Compound, Symmetry, Case, Method, Remark, Result, measured
Ti3MoN4, C2/m, -, r2SCAN, -, lattice constant a 5.183 Å; lattice constant b 2.996 Å; lattice constant c 10.10 Å; density 6.355 g/cm³; mean distance to the nearest neighbour 2.115 Å; mean distance from Ti to its 6 nearest neighbours 2.111 Å, -
tetragonal Ga2SSe2, No. 109, "silicon replacing gallium, 1 in every 12 substituted", r2SCAN, -, lattice constant a 7.049 Å; lattice constant c 11.14 Å; mean distance from the doped site to its 4 nearest neighbours 2.250 Å; change in volume per atom 0.026 %, -
Cr3Si-type PtTi3, -, -, r2SCAN, -, lattice constant a 5.022 Å; density 8.878 g/cm³; mean distance to the nearest neighbour 2.585 Å; mean distance from Ti to its 14 nearest neighbours 2.918 Å, a = 5.024 Å (A15)
delafossite CuScO2, No. 166, "tantalum replacing copper, 1 in every 7 substituted", r2SCAN, -, lattice constant a 3.222 Å; lattice constant c 17.20 Å; mean distance from the doped site to its 2 nearest neighbours 1.934 Å; change in volume per atom 1.352 %, -
orthorhombic Au2RbPSe4, No. 23, "germanium replacing phosphorus, 1 in every 4 substituted", r2SCAN, -, lattice constant a 6.575 Å; lattice constant b 8.005 Å; lattice constant c 8.859 Å; mean distance from the doped site to its 4 nearest neighbours 2.379 Å; change in volume per atom -1.842 %, -
Ta2AlC, R3m, -, r2SCAN, -, lattice constant a 3.069 Å; lattice constant c 21.01 Å, -
monoclinic Ag2K3RbSb2, No. 6, -, r2SCAN, -, lattice constant a 6.635 Å; lattice constant b 6.324 Å; lattice constant c 6.911 Å, -
orthorhombic VHfSi, No. 69, -, r2SCAN, -, lattice constant a 5.178 Å; lattice constant b 5.179 Å; lattice constant c 14.18 Å; density 8.993 g/cm³; mean distance to the nearest neighbour 2.607 Å; mean distance from Si to its 9 nearest neighbours 2.644 Å, -
tetragonal BiUTe, No. 129, -, PBEsol, -, lattice constant a 4.349 Å; lattice constant c 8.917 Å; density 11.31 g/cm³; mean distance to the nearest neighbour 3.116 Å; shortest distance between two atoms 3.075 Å, "a = 4.434, c = 9.157 Å (ZrSiS type)"
monoclinic SbS2, No. 12, "tellurium replacing sulfur (site 1 of 4), doped with 6.25% tellurium", HSE06+D3, "doubtful: the cells may differ in a second way, such as a distortion that only some of them made, so their differences needn't come from the stated change", lattice constant a 15.38 Å; lattice constant b 4.050 Å; lattice constant c 12.02 Å; mean distance from the doped site to its 3 nearest neighbours 2.947 Å; change in volume per atom 7.629 %, -
Ce2Pd2Cd, P4/mbm, -, PBEsol, -, lattice constant a 7.672 Å; lattice constant c 3.764 Å; density 9.078 g/cm³; mean distance to the nearest neighbour 2.873 Å; shortest distance between two atoms 2.832 Å, "a = 7.779, c = 3.933 Å (X-ray diffraction)"
Mg9InSn2, P4/mmm, "Pb substituting for In, 1 in 4", r2SCAN, -, lattice constant a 4.447 Å; lattice constant c 13.49 Å; mean distance from the doped site to its 12 nearest neighbours 3.182 Å; change in volume per atom 0.342 %, -